Computed values

* RbAsN2 (I-42d): r²SCAN formation energy 0.06 eV per atom
* Ti5Ca3O12 (R-3c): r2SCAN+U (remark: the magnetic order is undecided) largest atomic moment 0.69 μB, magnetisation 0.00 T, lead of parallel spins over the best other order -1 meV per magnetic atom
* MgLiRb3Cl6 (R-3c): HSE computed least direct gap 6.73 eV
* CoSmGe2 (Immm): r²SCAN (remark: 4f moments left out) magnetic moment 0.00 μB per atom
* Ag3PS4 (Pmn21): HSE formation energy -0.28 eV per atom
* TiMgTeO6 (P42nm): PBE0 computed band gap 4.47 eV
* AlNa3Te3 (P21/c): r2SCAN+rVV10 density 3.72 g/cm³, energy above competing phases -20 meV/atom, cohesive energy 3.05 eV/atom
* GaInS2 (C2/c): r2SCAN+rVV10 shear modulus 8 GPa, Young's modulus 22 GPa
* V7Sc4C9 (2 0 1) surface (Cm): r²SCAN surface energy 1.63 J/m²
* Sn2HfPtPb2O12 (P2/c): r2SCAN+rVV10 density 9.16 g/cm³, cohesive energy 5.05 eV/atom
* ULu2O6 (P-3m1), ion: H, by: interstitial, directions: 1: a search for hops corrected in HSE06 (with a learned potential, which alone relaxed some or all structures) migration barrier for interstitial H along the easiest path, by HSE06 0.43 eV
* TaZr5Sb3 (Immm): r²SCAN volume 22.2 Å³ per atom
* Zr3InN2 (10-12) surface (P63/mmc): r²SCAN work function 3.26 eV
* La4Ga6O15 (Ima2), (211) surface: r²SCAN (remark: perhaps lowered by a distortion) surface energy 1.29 J/m²
* Y3Cs2BO4N2 (R-3m): r2SCAN0 volume 16.9 Å³ per atom
* RhNaS2 (10-13) surface (P-3m1): r²SCAN surface energy 0.75 J/m²
* Sn2BaTeSe2 (0001) surface (P-3m1): r2SCAN+rVV10 surface energy 0.37 J/m²
* TcLa15O16Se4S8 (Pmm2): r²SCAN bulk modulus 80 GPa
* HgF2 (P63mc): r2SCAN+rVV10 bulk modulus 82 GPa; vs experiment: HgF2 (Fm-3m): bulk modulus 94.4 GPa (powder, high-pressure X-ray diffraction)
* Mg12SbTe10I (P-42m): r2SCAN+rVV10 computed band gap 2.51 eV
* Rb4Bi2Si2O7(CO3)2 (C2): r2SCAN+rVV10 electron effective mass 1.03 electron masses
* CrSi11O25 (P1): HSE computed least direct gap 4.51 eV
* Ni8P8H (P1), non-spin-polarized: r²SCAN formation energy -0.38 eV per atom
* Sb2SiO5 (C2/c): r²SCAN formation energy -1.98 eV per atom
* CuBaGe (Pnma): r²SCAN magnetic moment 0.00 μB per atom
* Al2CuPN4 (1 0 3) surface (I-42m): r2SCAN+rVV10 surface energy 2.67 J/m²
* MgLiOF (1 0 0) surface (P4/mmm): r²SCAN surface energy 0.31 J/m²
* CaSr2Li4Ge2N6 (Cm): r²SCAN density 4.09 g/cm³, energy above competing phases 5 meV/atom, cohesive energy 3.98 eV/atom
* Hf7Pt2N6 (P63/mmc): r²SCAN shear modulus 115 GPa, Young's modulus 297 GPa
* wurtzite GeSi (21-30) surface (P63mc): r2SCAN+rVV10 surface energy 1.39 J/m²
* Bi2S3 (R-3m): HSE06 with spin-orbit coupling computed band gap 0.85 eV; vs experiment: Bi2S3 (orthorhombic, Pnma): band gap 1.25 eV
* MnAlN2 (I-42d): r²SCAN (remark: the magnetic order is undecided) largest atomic moment 3.08 μB, magnetisation 0.00 T